Calculated properties

| Compound | Symmetry | Method | Remark | Result | observed |
|---|---|---|---|---|---|
| Cu3NiO4 | P4/mmm | r2SCAN+U | - | maximum atomic magnetic moment μ_max 1.64 μB; net magnetization 0.00 T; magnitude of the spin polarisation P at the Fermi energy 0.00 % | - |
| As2Cr2Mn | P4/nmm | r2SCAN+rVV10 | the magnetic order is undecided | maximum atomic magnetic moment μ_max 3.88 μB; net magnetization 0.00 T; magnitude of the spin polarisation P at the Fermi energy 0.00 %; ferromagnetic stabilization energy relative to the lowest competing magnetic order -136.4 meV per magnetic atom | - |
| GeO7W2 | P21/c | r2SCAN+U+rVV10 | the magnetic order is undecided | maximum atomic magnetic moment μ_max 0.93 μB; net magnetization 0.00 T; ferromagnetic stabilization energy relative to the lowest competing magnetic order -0.2 meV per magnetic atom | - |
| N3Nb2Ni | P63/mcm | r2SCAN meta-GGA | the magnetic order is undecided | maximum atomic magnetic moment μ_max 1.49 μB; net magnetization 0.38 T; magnitude of the spin polarisation P at the Fermi energy 47 %; ferromagnetic stabilization energy relative to the lowest competing magnetic order 0.0 meV per magnetic atom | - |
| Ni6Ir | R-3 | r2SCAN meta-GGA | - | maximum atomic magnetic moment μ_max 0.84 μB; net magnetization 0.80 T; magnitude of the spin polarisation P at the Fermi energy 67 %; ferromagnetic stabilization energy relative to the lowest competing magnetic order 64 meV per magnetic atom | - |
| CuGeIn2O6 | Pnma | r2SCAN meta-GGA | - | maximum atomic magnetic moment μ_max 0.66 μB; net magnetization 0.00 T; ferromagnetic stabilization energy relative to the lowest competing magnetic order -9 meV per magnetic atom | - |
| Mn2TaAl | Fm-3m | DFT (PBEsol) | - | maximum atomic magnetic moment μ_max 1.11 μB; net magnetization 0.45 T; magnitude of the spin polarisation P at the Fermi energy 96 %; ferromagnetic stabilization energy relative to the lowest competing magnetic order 53 meV per magnetic atom | - |
| InMnO5Y | Pbam | r2SCAN+U | the magnetic order is undecided | maximum atomic magnetic moment μ_max 2.64 μB; net magnetization 0.37 T; ferromagnetic stabilization energy relative to the lowest competing magnetic order 0.0 meV per magnetic atom | - |
| Co2NbW | Cmmm | r2SCAN meta-GGA | - | maximum atomic magnetic moment μ_max 1.53 μB; net magnetization 0.00 T; magnitude of the spin polarisation P at the Fermi energy 0.00 %; ferromagnetic stabilization energy relative to the lowest competing magnetic order -31 meV per magnetic atom | - |
| FeNi2O6Ru | R3 | r2SCAN+U | - | maximum atomic magnetic moment μ_max 3.90 μB; net magnetization 0.46 T; ferromagnetic stabilization energy relative to the lowest competing magnetic order -170 meV per magnetic atom | - |
| Fe3Rh4 | C2/m | r2SCAN meta-GGA | - | maximum atomic magnetic moment μ_max 3.28 μB; net magnetization 1.69 T; magnitude of the spin polarisation P at the Fermi energy 45 %; ferromagnetic stabilization energy relative to the lowest competing magnetic order 189 meV per magnetic atom | - |
| C2CoMnPr2 | P42/mcm | r2SCAN meta-GGA | 4f moments left out | maximum atomic magnetic moment μ_max 2.93 μB; net magnetization 0.00 T; magnitude of the spin polarisation P at the Fermi energy 0.00 % | - |
| Ti12Fe12N5 | F-43m | r2SCAN meta-GGA | - | maximum atomic magnetic moment μ_max 2.57 μB; net magnetization 0.74 T; magnitude of the spin polarisation P at the Fermi energy 10 %; ferromagnetic stabilization energy relative to the lowest competing magnetic order 94 meV per magnetic atom | - |
| C25F10K2NNiP | P1 | r2SCAN+rVV10 | the magnetic order is undecided | maximum atomic magnetic moment μ_max 1.84 μB; net magnetization 0.05 T; magnitude of the spin polarisation P at the Fermi energy 68 %; ferromagnetic stabilization energy relative to the lowest competing magnetic order 0.0 meV per magnetic atom | - |
| SrTiO2 | C2/m | r2SCAN+U | - | maximum atomic magnetic moment μ_max 1.65 μB; net magnetization 0.02 T; magnitude of the spin polarisation P at the Fermi energy 17 %; ferromagnetic stabilization energy relative to the lowest competing magnetic order -111 meV per magnetic atom | - |
| Bi2MnS6Sn | P21/c | r2SCAN+rVV10 | - | maximum atomic magnetic moment μ_max 4.24 μB; net magnetization 0.00 T; ferromagnetic stabilization energy relative to the lowest competing magnetic order -16 meV per magnetic atom | - |
| CrGa3Te6 | C2/m | r2SCAN+rVV10 | the magnetic order is undecided | maximum atomic magnetic moment μ_max 3.19 μB; net magnetization 0.12 T; ferromagnetic stabilization energy relative to the lowest competing magnetic order 0.0 meV per magnetic atom | - |
| Cd4CuO5 | C2/c | r2SCAN+U | - | maximum atomic magnetic moment μ_max 0.63 μB; net magnetization 0.00 T; ferromagnetic stabilization energy relative to the lowest competing magnetic order -7 meV per magnetic atom | - |
| Fe3Ni2 | C2/m | DFT (PBEsol) | - | maximum atomic magnetic moment μ_max 2.52 μB; net magnetization 1.89 T; magnitude of the spin polarisation P at the Fermi energy 60 %; ferromagnetic stabilization energy relative to the lowest competing magnetic order 9 meV per magnetic atom | Fe0.6Ni0.4 (alloy, Fm-3m): ordered moment = 2.44 μB (polycrystal, for Fe, 298 K, disordered, neutron scattering); Fe0.6Ni0.4 (alloy, L1_0, P4/mmm): saturation magnetisation = 1.847 T (film, partially ordered, alternate monolayer deposition) |
| NiAs-type iron(II) sulfide | - | r2SCAN+rVV10 | - | maximum atomic magnetic moment μ_max 3.23 μB; net magnetization 0.00 T; ferromagnetic stabilization energy relative to the lowest competing magnetic order -348.5 meV per magnetic atom | ordered moment = 4 μB (NiAs type, for Fe) |
| 2H-barium cobaltite | - | r2SCAN+U | the magnetic order is undecided | maximum atomic magnetic moment μ_max 0.97 μB; net magnetization 0.18 T; ferromagnetic stabilization energy relative to the lowest competing magnetic order 0.0 meV per magnetic atom | ordered moment = 0.53 μB (hexagonal, chains of face-sharing CoO6 octahedra, for Co, neutron powder diffraction) |
| MgMo2O4 | Ima2 | r2SCAN+U | - | maximum atomic magnetic moment μ_max 1.74 μB; net magnetization 0.00 T; ferromagnetic stabilization energy relative to the lowest competing magnetic order -211.9 meV per magnetic atom | - |
| MnSi2Ta | Cmcm | r2SCAN meta-GGA | - | maximum atomic magnetic moment μ_max 2.53 μB; net magnetization 0.00 T; magnitude of the spin polarisation P at the Fermi energy 0.00 %; ferromagnetic stabilization energy relative to the lowest competing magnetic order -31 meV per magnetic atom | - |
| Au5SrTi3 | C2/m | r2SCAN meta-GGA | - | maximum atomic magnetic moment μ_max 0.65 μB; net magnetization 0.00 T; magnitude of the spin polarisation P at the Fermi energy 0.00 %; ferromagnetic stabilization energy relative to the lowest competing magnetic order -21 meV per magnetic atom | - |
| Ga2RhV | Fm-3m | r2SCAN meta-GGA | - | maximum atomic magnetic moment μ_max 2.20 μB; net magnetization 0.55 T; magnitude of the spin polarisation P at the Fermi energy 25 %; ferromagnetic stabilization energy relative to the lowest competing magnetic order 144 meV per magnetic atom | - |
| BaPbCr2O5 | P21 | r2SCAN+U | - | maximum atomic magnetic moment μ_max 2.41 μB; net magnetization 0.00 T; ferromagnetic stabilization energy relative to the lowest competing magnetic order -25 meV per magnetic atom | - |
| FeGe3Ni2 | Pnma | DFT (PBEsol) | - | maximum atomic magnetic moment μ_max 0.68 μB; net magnetization 0.00 T; magnitude of the spin polarisation P at the Fermi energy 0.00 %; ferromagnetic stabilization energy relative to the lowest competing magnetic order -8 meV per magnetic atom | - |
| Mn2S4V | P2/m | r2SCAN+rVV10 | the magnetic order is undecided | maximum atomic magnetic moment μ_max 4.17 μB; net magnetization 0.05 T; magnitude of the spin polarisation P at the Fermi energy 3 % | - |
| CuMnO5Sc2 | P-6m2 | r2SCAN+U | the magnetic order is undecided | maximum atomic magnetic moment μ_max 3.19 μB; net magnetization 0.00 T | - |
| Ti2RuO6 | I41/amd | r2SCAN meta-GGA | - | maximum atomic magnetic moment μ_max 1.08 μB; net magnetization 0.00 T; magnitude of the spin polarisation P at the Fermi energy 0.00 % | - |
| Al2O6Ru | P-421m | r2SCAN meta-GGA | - | maximum atomic magnetic moment μ_max 1.12 μB; net magnetization 0.00 T; magnitude of the spin polarisation P at the Fermi energy 0.00 %; ferromagnetic stabilization energy relative to the lowest competing magnetic order -48 meV per magnetic atom | - |
| SrNiAg | P21/m | r2SCAN meta-GGA | the magnetic order is undecided | maximum atomic magnetic moment μ_max 0.76 μB; net magnetization 0.10 T; magnitude of the spin polarisation P at the Fermi energy 21 %; ferromagnetic stabilization energy relative to the lowest competing magnetic order 0.0 meV per magnetic atom | - |